Calculated properties

Ca5Se4I2 [P-3m1, No. 164] / r2SCAN+rVV10 / V/N 29.3 Å³ per atom
RbNaMn2O4 [C2/m, No. 12] / r2SCAN+U+rVV10 / largest local moment 3.34 μ_B / saturation magnetisation μ_0M_s 0.00 T / magnetic energy difference ΔE = E_other − EFM (lowest-energy other order) -43 meV per magnetic atom
RbBeP [Pmn2_1, No. 31] / HSE06 / calculated band gap Eg 1.75 eV
LiFe4CrO8 [C2/m, No. 12] / PBE+U / ΔEf -1.87 eV atom⁻¹
YPaSe4 [P2/m] / r2SCAN+rVV10 / ρ 5.84 g/cm3 / energy above the lowest-energy combination of other phases 19 meV/atom / crystal binding energy relative to isolated atoms 5.44 eV atom⁻¹
AgAlO2 (silver aluminum oxide) [Pna2_1, No. 33] / r2SCANh / V/N 12.7 Å³ per atom; vs experiment: volume 12.73 Å³/atom (diffraction)
Cu2ZnI4 [I-4, No. 82] / HSE06 / calculated band gap Eg 2.99 eV; vs experiment: Cu2ZnI4 (I-42m): band gap 3.1 eV (film, optical absorption)
LaRu2P2 [I4/mmm] / r2SCAN+rVV10 / net spin moment 0.00 Bohr magnetons per atom
C14 Mo2Co3Si / r2SCAN / V/N 11.9 Å³ per atom
TiBe2Si2 [P4/mmm, No. 123] / r2SCAN / bulk modulus B 123 GPa
Li3CuS2 [R3m, No. 160] / HSE06 / calculated band gap Eg 3.10 eV
CuW3TeI5 [P-1, No. 2] / r2SCAN / ρ 7.02 g/cm3 / energy above the lowest-energy combination of other phases 38 meV/atom / crystal binding energy relative to isolated atoms 3.82 eV atom⁻¹
YFe3Co2 [P6/mmm, No. 191] / r2SCAN / V/N 14.5 Å³ per atom
Cs4BiMgCl3 [P4/nmm, No. 129] / HSE06 / calculated minimum vertical gap between the valence and conduction bands 1.15 eV
Y2Se3 [R-3m] / PBE / ρ 4.40 g/cm3 / crystal binding energy relative to isolated atoms 5.10 eV atom⁻¹; vs experiment: Y2Se3 (Fddd): density 5.13 g/cm³
(PH3S)(PH3Se) [P1, No. 1] / r2SCAN+D4 / V/N 15.3 Å³ per atom